Ni₂AlGa [P4/mmm] | LDA (VWN) | N(E) within ~0.2 eV of E_F 0.420 states/eV per atom | average v_F 6.780 10⁵ m/s
Nb₃Hg [Pm3̄n] | vdW-DF2 | volume 20 Å^3/atom
Pt7Ni [Fm-3m] | optB88-vdW (remark: doubtful) | total magnetic moment per atom 0.2 μB per atom
CsYO₂ [R3̄m] | HSE06 | computed band gap E_g 4.0 eV
SnGeO₂ [P4/nmm], ε_[100] = -1%, uniaxial | r²SCAN+rVV10 | elastic strain energy 0.064 meV atom⁻¹ | uniaxial normal stress (compression negative) -0.133 GPa
YRhPtAu [Pmmm] | PBEsol | volume 17 Å^3/atom
Sc2Y [I4/mmm] | optB88-vdW | volume 26 Å^3/atom
WMoIrCo [Pmmm], on the lattice of WMoIrPt | PBEsol+SOC | N(E) within ~0.2 eV of E_F 0.729 states/eV per atom | largest local spin magnetic moment μ_spin 0.001 Bohr magnetons
NbOClBr2 [C2] | HSE06+D3(BJ) | computed direct band gap 3.212 eV
GaAl₂N₃ [P6₃mc], ε_biax = -0.5% in the (0001) plane | HSE06+BSE | index of refraction at 589 nm (excitons included) 2.262 [lab value: GaAl2N3 (alloy, P63mc): refractive index 2.176 (film, in the basal plane, prism coupling at 632.8 nm)]
TaCo2Al [Fm-3m] | WC | total magnetic moment per atom 0.5 μB per atom [lab value: saturation moment per atom 0.375 μB (L2_1)]
OF₂ [I4₁/amd] | rVV10 (remark: without LO-TO splitting) | highest optical phonon frequency at Γ 922 1/cm
CuAuSn [F4̄3m], in the unit cell of CuInSn | BLYP | computed band gap E_g 0.0 eV
MgCd3Hg2S6 [P3m1], +0.8% uniaxial strain along [11-20] | HSE06 | volume 25 Å^3/atom
LiMg₂NS [P4/mmm] | PBEsol | bulk modulus B 87 GPa
SrH₂PbO₂BrCl [Cm] | PBEsol | Voigt–Reuss–Hill shear modulus 12.35 GPa | VRH-averaged elastic modulus E 32.49 GPa | highest zone-center phonon frequency of the computed cell 3617 1/cm | E_mix (ref. SrH₂PbO₂Br₂ and SrH₂PbO₂Cl₂, both Cm) 4.478 meV atom⁻¹ | Poisson's ratio (Voigt–Reuss–Hill average) 0.316 | polycrystalline longitudinal sound velocity 3.004 km/s
NiAs-type MgSe [P6₃/mmc] | PBEsol+D4 | computed band gap E_g 2.5 eV [lab value: MgSe (zincblende, F-43m): band gap 4.0 eV]
IrNiSn4 [P4/mmm] | HSE06 | min. optical phonon freq. at Γ (imag. as negative) 82.97 1/cm
ScCu₂Al₃ [P6/mmm] | r²SCAN-L | N(E) within ~0.2 eV of E_F 0.279 states/eV per atom
Pt7Cu [Fm-3m] | AM05 | volume 15 Å^3/atom [lab value: volume 14.77 Å³/atom (diffraction)]
YNi₂Ga [R3̄m] | r²SCAN | lattice parameter a 4.107 Å | c-axis lattice parameter 13.59 Å | mass density 6.925 g/cm3 | average nearest-neighbor distance 2.489 Å
TiTaGaAl [Pmmm] | HSE06 | min. optical phonon freq. at Γ (imag. as negative) 152.0 1/cm
Ba2HoSbO6 [Fm-3m], -1.5% biaxial strain in the (001) plane | HSE06 (remark: not the ground state) | computed band gap E_g 5.6 eV
Ca₃CuSn₂ [P4/mmm] | optB86b-vdW | N(E) within ~0.2 eV of E_F 0.475 states/eV per atom